HLE17 gives Hf substituting for La in monoclinic LaTaO4 in P21/c (1 in 4) a theoretical maximum bandgap in the neighbourhood of the Fermi energy of 3.457 eV and a theoretical energy gap between occupied and unoccupied states of 0.000 eV.
HSE06 gives KRbSe5 in Cm a theoretical maximum bandgap in the neighbourhood of the Fermi energy of 1.545 eV and a theoretical energy gap between occupied and unoccupied states of 1.545 eV.
r2SCAN gives Al6BP7 in R3m a theoretical maximum bandgap in the neighbourhood of the Fermi energy of 1.313 eV and a theoretical energy gap between occupied and unoccupied states of 1.313 eV.
HISS gives ordered In0.5Al0.5P0.75As0.25 in Fmm2 a theoretical maximum bandgap in the neighbourhood of the Fermi energy of 2.261 eV and a theoretical energy gap between occupied and unoccupied states of 2.261 eV.
r2SCAN0 gives Ba2Se3 in I41md a theoretical maximum bandgap in the neighbourhood of the Fermi energy of 2.448 eV and a theoretical energy gap between occupied and unoccupied states of 2.448 eV.
LDA gives a neutral oxygen-site vacancy (site 3 of 3) in BaO3Sn2 in Pca21 (24-atom simulation cell) a theoretical maximum bandgap in the neighbourhood of the Fermi energy of 0.815 eV and a theoretical energy gap between occupied and unoccupied states of 0.815 eV.
HISS gives gallium replacing tungsten in scheelite-type BaO4W (substitution level 1/8) a theoretical maximum bandgap in the neighbourhood of the Fermi energy of 3.280 eV, a theoretical energy gap between occupied and unoccupied states of 0.820 eV, a total spin magnetic moment of the cell of 3 Bohr magnetons and a maximum local spin moment of 0.658 Bohr magnetons.
HSE06 predicts that Ge5Se5SnTe in P3m1 has a theoretical maximum bandgap in the neighbourhood of the Fermi energy of 0.470 eV and a theoretical energy gap between occupied and unoccupied states of 0.470 eV.
HISS gives neutral antisite phosphorus on the arsenic sublattice (site 1 of 2) in ordered GaP0.75As0.25 in R3m (48-atom simulation cell) a theoretical maximum bandgap in the neighbourhood of the Fermi energy of 2.310 eV and a theoretical energy gap between occupied and unoccupied states of 2.310 eV. As measured, GaP0.75As0.25 (alloy, F-43m) has a band gap of 2.12 eV (300 K, indirect, single-crystal epitaxial film, optical measurement).
HSE06 predicts that a neutral In vacancy (site 2 of 2) in CaIn2PbBr6 in R3 (30-atom cell) has a theoretical maximum bandgap in the neighbourhood of the Fermi energy of 1.801 eV, a theoretical energy gap between occupied and unoccupied states of 0.993 eV, a total spin magnetic moment of the cell of 1 Bohr magnetons and a maximum local spin moment of 0.409 Bohr magnetons.
HISS gives neutral interstitial iodine in ordered CsBr0.6I0.4 in C2/m (30-atom simulation cell) a theoretical maximum bandgap in the neighbourhood of the Fermi energy of 2.763 eV, a theoretical energy gap between occupied and unoccupied states of 1.988 eV, a total spin magnetic moment of the cell of 1 Bohr magnetons and a maximum local spin moment of 0.463 Bohr magnetons.
r2SCAN+D3(BJ) gives ordered In0.75Al0.25As0.5Sb0.5 in Fmm2 a theoretical maximum bandgap in the neighbourhood of the Fermi energy of 0.333 eV and a theoretical energy gap between occupied and unoccupied states of 0.333 eV.
DD-r2SCANH predicts that As substituting for S in MgCd3S2Se2 in Fmm2 (1 in 8) (remark: doubtful) has a theoretical maximum bandgap in the neighbourhood of the Fermi energy of 1.236 eV.
PBEsol+D3(BJ) gives ordered Mg0.5Cd0.5Se in P-4m2 a theoretical maximum bandgap in the neighbourhood of the Fermi energy of 1.377 eV and a theoretical energy gap between occupied and unoccupied states of 1.377 eV.
r2SCAN0 predicts that CuMnSe2Tl in I-4m2 (remark: not the ground state) has a theoretical maximum bandgap in the neighbourhood of the Fermi energy of 2.244 eV, a theoretical energy gap between occupied and unoccupied states of 2.244 eV and a maximum local spin moment of 4.513 Bohr magnetons.
HSE06 gives a neutral tellurium-site vacancy in MgSiTe4Tl2 in I-42m (32-atom simulation cell) a theoretical maximum bandgap in the neighbourhood of the Fermi energy of 0.892 eV and a theoretical energy gap between occupied and unoccupied states of 0.892 eV.
HSE06 predicts that a neutral Cu interstitial in SrZn2F6 in C2/m (36-atom cell) has a theoretical maximum bandgap in the neighbourhood of the Fermi energy of 3.139 eV and a theoretical energy gap between occupied and unoccupied states of 0.000 eV.
HSE06 predicts that BaLiSb in P63/mmc has a theoretical maximum bandgap in the neighbourhood of the Fermi energy of 1.152 eV and a theoretical energy gap between occupied and unoccupied states of 1.152 eV.
PBEsol+SOC gives tin replacing silicon in CuO3Si in Pmma (with 25% tin) (remark: not the ground state; doubtful) a theoretical maximum bandgap in the neighbourhood of the Fermi energy of 0.246 eV. Experiment gives undoped CuO3Si (dehydrated dioptase, R-3) a band gap of 3.52 eV (powder, 300 K, UV-VIS reflectance).
DD-r2SCANH predicts that chlorine replacing oxygen (site 4 of 4) in InLiO8W2 in C2/c (substitution level 1/32) has a theoretical maximum bandgap in the neighbourhood of the Fermi energy of 3.134 eV, a theoretical energy gap between occupied and unoccupied states of 2.335 eV, a total spin magnetic moment of the cell of 1 Bohr magnetons and a maximum local spin moment of 0.427 Bohr magnetons.
PBEsol gives Na2ScAgCl6 in R3 a theoretical maximum bandgap in the neighbourhood of the Fermi energy of 2.877 eV and a theoretical energy gap between occupied and unoccupied states of 2.877 eV.
HSE06+D3(BJ) gives neutral interstitial aluminum in AlBrI2 in Cm (36-atom simulation cell) a theoretical maximum bandgap in the neighbourhood of the Fermi energy of 1.458 eV, a theoretical energy gap between occupied and unoccupied states of 0.838 eV, a total spin magnetic moment of the cell of 1 Bohr magnetons and a maximum local spin moment of 0.117 Bohr magnetons.
HSE06 gives a neutral Sn-on-Ge antisite in SnGeSe4 in P-42c (24-atom cell) a theoretical maximum bandgap in the neighbourhood of the Fermi energy of 1.525 eV and a theoretical energy gap between occupied and unoccupied states of 1.525 eV.
HSE06 predicts that chlorine replacing selenium (site 1 of 5) in Se5TeZn6 in P3m1 (with 5% chlorine) has a theoretical maximum bandgap in the neighbourhood of the Fermi energy of 1.224 eV and a theoretical energy gap between occupied and unoccupied states of 0.000 eV.
TASK gives K2NaInSb2 in Cmce a theoretical maximum bandgap in the neighbourhood of the Fermi energy of 1.666 eV and a theoretical energy gap between occupied and unoccupied states of 1.666 eV.
HSE06 predicts that F4IrO2Rb2 in C2/m (remark: doubtful) has a theoretical maximum bandgap in the neighbourhood of the Fermi energy of 1.677 eV.
HSE06 gives gallium replacing zinc (site 2 of 2) in BeHgTe4Zn2 in I-4 (substitution level 1/10) a theoretical maximum bandgap in the neighbourhood of the Fermi energy of 1.495 eV and a theoretical energy gap between occupied and unoccupied states of 0.000 eV.
HSE06 gives nickel replacing zinc in chalcopyrite As2GeZn (with 25% nickel) (remark: doubtful: the cells may be in different spin or electronic states, so their differences needn't come from the stated change) a theoretical maximum bandgap in the neighbourhood of the Fermi energy of 0.461 eV and a theoretical energy gap between occupied and unoccupied states of 0.000 eV. Experimentally, undoped As2GeZn (I-42d) has a band gap of 1.15 eV.
r2SCAN0 gives gadolinium replacing indium in InSb-I (with 25% gadolinium) a theoretical maximum bandgap in the neighbourhood of the Fermi energy of 1.880 eV, a theoretical energy gap between occupied and unoccupied states of 1.880 eV, a total spin magnetic moment of the cell of 7 Bohr magnetons and a maximum local spin moment of 7.136 Bohr magnetons. Experiment gives undoped InSb (sphalerite, F-43m) a band gap of 0.17 eV (300 K, direct).
HSE06 gives a neutral Al-on-As antisite (site 3 of 7) in InGa3Al3As7 in R3m (42-atom cell) (remark: doubtful: the moment doesn't fit the electron count, so bands are partly filled on this k-mesh) a theoretical maximum bandgap in the neighbourhood of the Fermi energy of 0.418 eV, a theoretical energy gap between occupied and unoccupied states of 0.000 eV, a total spin magnetic moment of the cell of 1 Bohr magnetons and a maximum local spin moment of 0.080 Bohr magnetons.
r2SCAN gives Br6F6InO6Sn11 in P1 (remark: doubtful) a theoretical maximum bandgap in the neighbourhood of the Fermi energy of 0.662 eV.
LC-ωPBE predicts that Ba3NiN2O in P4/mmm has a theoretical maximum bandgap in the neighbourhood of the Fermi energy of 6.091 eV, a theoretical energy gap between occupied and unoccupied states of 6.091 eV and a maximum local spin moment of 1.237 Bohr magnetons.